Calculated properties

tetragonal AgCuGa$_2$ (space group #139)
functional: r2SCAN-L
density of states within about 0.2 eV of the Fermi energy: 0.324 states/eV per atom
average band velocity magnitude at E$_F$: 10.65 10⁵ m/s

trigonal VMoSe$_3$Te (space group #156)
functional: vdW-DF2
density of states within about 0.2 eV of the Fermi energy: 0.317 states/eV per atom
DOS spin polarization near E$_F$: -12.90 %
maximum local spin moment: 1.096 μB

YRhGe3 (space group I4mm)
functional: GGA-PBEsol
density of states within about 0.2 eV of the Fermi energy: 0.294 states/eV per atom
VRH shear modulus G: 39.41 GPa
Hill-averaged Young's modulus: 105.8 GPa
single-crystal elastic constant C11: 170.0 GPa
single-crystal elastic constant C12: 75.79 GPa
single-crystal elastic constant C13: 86.09 GPa

hexagonal Sb2Te (space group P-3m1), +0.8% uniaxial strain along [1-100]
functional: HSE06+D3(BJ)
density of states within about 0.2 eV of the Fermi energy: 0.071 states/eV per atom
strain energy: 0.313 meV atom⁻¹
stress along the uniaxial loading direction (positive for tension): 0.466 GPa

NbTiSi2 (space group Pmn21)
functional: rMS-RPBEl
density of states within about 0.2 eV of the Fermi energy: 0.502 states/eV per atom

tetragonal Ca$_2$CdNSb (space group #123)
functional: GGA-PBEsol
density of states within about 0.2 eV of the Fermi energy: 0.099 states/eV per atom
VRH shear modulus G: 46.66 GPa
Hill-averaged Young's modulus: 113.9 GPa
single-crystal elastic constant C11: 129.3 GPa
single-crystal elastic constant C12: 22.90 GPa
single-crystal elastic constant C13: 45.59 GPa

GeTi3C3Sn (space group Amm2)
functional: HISS
density of states within about 0.2 eV of the Fermi energy: 0.270 states/eV per atom

tetragonal CaMgAu$_2$ (space group #123), under +2.4% shear between [100] and [001]
functional: GGA-PBEsol
density of states within about 0.2 eV of the Fermi energy: 0.397 states/eV per atom
average band velocity magnitude at E$_F$: 8.256 10⁵ m/s
strain energy: 1.014 meV atom⁻¹
shear component of the stress tensor: 0.706 GPa

rhombohedral MoB$_3$ (space group #166), (0001)-plane biaxial strain: +2.4%
functional: HSE06
density of states within about 0.2 eV of the Fermi energy: 0.095 states/eV per atom
strain energy: 19.55 meV atom⁻¹
average in-plane stress (tensile positive): 14.10 GPa

tetragonal Nb$_2$Ru (space group #140)
functional: HSE06
density of states within about 0.2 eV of the Fermi energy: 0.692 states/eV per atom

hexagonal Sc$_2$GeN (space group #194)
functional: r²SCAN
density of states within about 0.2 eV of the Fermi energy: 0.277 states/eV per atom

AgNiP (space group F-43m)
functional: LAK
density of states within about 0.2 eV of the Fermi energy: 0.694 states/eV per atom
average band velocity magnitude at E$_F$: 5.707 10⁵ m/s

WMoRuPt (space group Ama2)
functional: GGA-PBEsol
density of states within about 0.2 eV of the Fermi energy: 0.722 states/eV per atom

tetragonal AgAu$_5$In$_2$ (space group #139)
functional: GGA-PBEsol
density of states within about 0.2 eV of the Fermi energy: 0.308 states/eV per atom

tetragonal Pt$_5$CdP (space group #123)
functional: rSCAN
density of states within about 0.2 eV of the Fermi energy: 0.403 states/eV per atom

tetragonal La$_2$AuAl$_7$ (space group #99)
functional: r²SCAN
remark: doubtful: the average over energy may be far from the value at the Fermi level itself, and can even change the other way
density of states within about 0.2 eV of the Fermi energy: 0.359 states/eV per atom

orthorhombic VFeRhPt (space group #47), under uniaxial strain of +1% in the [001] direction, other dimensions fixed
functional: r2SCAN+rVV10
remark: doubtful
density of states within about 0.2 eV of the Fermi energy: 0.510 states/eV per atom
average band velocity magnitude at E$_F$: 3.896 10⁵ m/s
DOS spin polarization near E$_F$: -75.54 %
maximum local spin moment: 3.171 μB

hexagonal Sc3In (space group P63/mmc)
functional: r²SCAN
density of states within about 0.2 eV of the Fermi energy: 1.766 states/eV per atom

trigonal HfW$_3$C$_2$As$_2$ (space group #156), in the unit cell of HfTa$_3$C$_2$As$_2$
functional: OFR2
density of states within about 0.2 eV of the Fermi energy: 0.491 states/eV per atom

trigonal SnGe (space group #164), (0001)-plane biaxial strain: +1.6%
functional: r²SCAN
density of states within about 0.2 eV of the Fermi energy: 0.168 states/eV per atom
average band velocity magnitude at E$_F$: 4.182 10⁵ m/s
strain energy: 4.301 meV atom⁻¹
average in-plane stress (tensile positive): 1.577 GPa

tetragonal Ti$_3$Cu$_4$ (space group #139), (001)-plane biaxial strain: +2%
functional: GGA-PBEsol
density of states within about 0.2 eV of the Fermi energy: 0.543 states/eV per atom
DOS spin polarization near E$_F$: 4.52 %
maximum local spin moment: 0.228 μB
strain energy: 7.358 meV atom⁻¹
average in-plane stress (tensile positive): 4.391 GPa
lab value: unstrained Ti3Cu4 (I4/mmm): ordered moment 0.17 μB (single crystal, for Ti, 5 K, single-crystal neutron diffraction)

B19 TiPt (space group #51)
functional: HSE06
density of states within about 0.2 eV of the Fermi energy: 0.647 states/eV per atom
average band velocity magnitude at E$_F$: 4.382 10⁵ m/s

B2 TiRu (space group Pm-3m)
functional: optB86b-vdW+SOC
density of states within about 0.2 eV of the Fermi energy: 0.272 states/eV per atom

tetragonal Sc$_2$HfPd (space group #123), in the unit cell of Sc$_2$HfCu
functional: optB88-vdW
density of states within about 0.2 eV of the Fermi energy: 1.229 states/eV per atom
average band velocity magnitude at E$_F$: 2.714 10⁵ m/s

tetragonal Ta$_2$NbRu (space group #123), (100)-plane biaxial strain: -1.5%
functional: LDA
density of states within about 0.2 eV of the Fermi energy: 0.509 states/eV per atom
average band velocity magnitude at E$_F$: 5.652 10⁵ m/s
strain energy: 8.430 meV atom⁻¹
average in-plane stress (tensile positive): -5.746 GPa

ZnSi (space group R-3m)
functional: HSE06
remark: doubtful: it relaxed to a cell whose proportions differ from the given one's by over 8%
density of states within about 0.2 eV of the Fermi energy: 0.305 states/eV per atom
average band velocity magnitude at E$_F$: 12.81 10⁵ m/s

tetragonal YOsGe$_3$ (space group #107)
functional: GGA-PBEsol
density of states within about 0.2 eV of the Fermi energy: 0.346 states/eV per atom

rhombohedral Co$_2$NiSn$_4$ (space group #166)
functional: GGA-PBEsol
density of states within about 0.2 eV of the Fermi energy: 0.610 states/eV per atom
VRH shear modulus G: 54.48 GPa
Hill-averaged Young's modulus: 142.2 GPa
single-crystal elastic constant C11: 176.4 GPa
single-crystal elastic constant C12: 97.84 GPa
single-crystal elastic constant C13: 91.43 GPa

rhombohedral CaAu$_4$P$_2$ (space group #166)
functional: GGA-PBEsol
density of states within about 0.2 eV of the Fermi energy: 0.206 states/eV per atom
VRH shear modulus G: 16.06 GPa
Hill-averaged Young's modulus: 45.51 GPa
single-crystal elastic constant C11: 141.9 GPa
single-crystal elastic constant C12: 119.1 GPa
single-crystal elastic constant C13: 61.18 GPa

tetragonal Ba$_4$GeP (space group #123)
functional: LDA
density of states within about 0.2 eV of the Fermi energy: 0.799 states/eV per atom

hexagonal SrNiP (space group #187), in the unit cell of SrPtP
functional: HSE06
density of states within about 0.2 eV of the Fermi energy: 0.446 states/eV per atom
DOS spin polarization near E$_F$: -26.25 %

tetragonal Ti$_2$NiB$_2$ (space group #127)
functional: rMS-RPBEl
density of states within about 0.2 eV of the Fermi energy: 0.581 states/eV per atom